{"compound": "Na₂ZnSnS₄", "space_group": "I4̄2m, no. 121", "method": "HSEsol", "calculated band gap [eV]": 2.53, "lab value": "Na2ZnSnS4 (tetragonal, I-4): band gap = 3.1 eV"}
{"compound": "M'-YTaO4", "space_group": "P2/c", "method": "DFT-HSE06", "calculated band gap [eV]": 5.71, "lab value": "band gap = 5.1 eV (powder, absorption edge and luminescence excitation)"}
{"compound": "PtAu4", "space_group": "I4/m", "system": "(101) surface, 6.9 Å film", "method": "DFT-HSE06", "calculated band gap [eV]": 0.00}
{"compound": "SrGe₂", "space_group": "R3̄m, no. 166", "system": "(112̄0) slab, 6.2 Å film", "method": "DFT-PBEsol", "calculated band gap [eV]": 0.00}
{"compound": "ZrNi₂Sn", "space_group": "P6₃/mmc, no. 194", "system": "(112̄0) slab, 10.6 Å film", "method": "DFT (LDA)", "calculated band gap [eV]": 0.00, "lab value": "bulk ZrNi2Sn (Heusler, Fm-3m): band gap = 0 eV (a metal, no gap)"}
{"compound": "USOCl₂", "space_group": "R3m, no. 160", "method": "r2SCAN+D3(BJ)", "calculated band gap [eV]": 1.46}
{"compound": "Y₂LuScO₆", "space_group": "P2₁/c, no. 14", "system": "(010) slab, 5.5 Å film", "method": "DFT-HSE06", "calculated band gap [eV]": 4.42}
{"compound": "CoPt2Cu2", "space_group": "R-3m", "system": "(10-11) surface, 6.9 Å film", "method": "DFT-r2SCAN", "calculated band gap [eV]": 0.00}
{"compound": "AlP₃", "space_group": "R3̄m, no. 166", "system": "(112̄0) slab, 10.6 Å film", "method": "DFT-PBEsol", "remark": "doubtful: the gap is so narrow that the bands may be crossed or inverted", "calculated band gap [eV]": 0.10}
{"compound": "Mg2PtPd3", "space_group": "Cmmm", "system": "(010) surface, 6.1 Å film", "method": "r2SCAN+SOC", "calculated band gap [eV]": 0.00}
{"compound": "Ga₃Al₂P₅", "space_group": "Imm2, no. 44", "system": "(100) slab, 7.7 Å film", "method": "HISS", "calculated band gap [eV]": 2.35}
{"compound": "Rh2In2Sn", "system": "(10-10) film, about 8 Å thick (on the ordered crystal's own axes), with Pb for the outermost In", "method": "DFT-HSE06", "calculated band gap [eV]": 0.00}
{"compound": "TiSi2-type TiGe₂", "method": "DFT-HSE06", "calculated band gap [eV]": 0.00, "lab value": "band gap = 0 eV (metallic, no gap)"}
{"compound": "CsGaBiH", "space_group": "P3m1, no. 156", "method": "SCAN", "calculated band gap [eV]": 0.00}
{"compound": "HfSnPtSe₆", "space_group": "Cm, no. 8", "system": "two-dimensional structure, 2 layers", "method": "HSE06+D3", "calculated band gap [eV]": 1.56}
{"compound": "HfZr3N2", "space_group": "Amm2", "system": "(010) surface, 7.6 Å film", "method": "DFT-PBEsol", "calculated band gap [eV]": 0.00}